GaIn₂Mg₃, (010) surface slab, t_film ≈ 14 Å, surface ∥ parent {110}_tet, Al replacing the outermost Ga by HISS → calculated energy band gap 0.0 eV
AlIrLa, (010) surface slab, ≈8-Å-thick layer with the outermost Al substituted by Sb, indices in the ordered crystal's lattice basis by HSE → calculated energy band gap 0.0 eV
Al₃Ga₃N₅P (P1, no. 1) by HSE → calculated energy band gap 3.0 eV
rock-salt KCl (Fm-3m) by DFT-LDA → calculated energy band gap 4.8 eV; vs experimental value: band gap = 8.5 eV (rock-salt, approximate)
Cd₅Se₃Te₂ (I-4m2, no. 119) by HISS → calculated energy band gap 1.7 eV; vs experimental value: CdSe0.6Te0.4 (hexagonal, P63mc): band gap = 1.55 eV (film, optical absorption)
Pd₈SbSe₂ (C2/m, no. 12) by HISS → calculated energy band gap 0.0 eV
CuIrS₂ (P2/m, no. 10), (100) facet, thickness t = 17.7 Å by HSE → calculated energy band gap 1.3 eV
Sb₃Sc₂Y (I4/mmm, no. 139) by GGA-PBEsol → calculated energy band gap 0.0 eV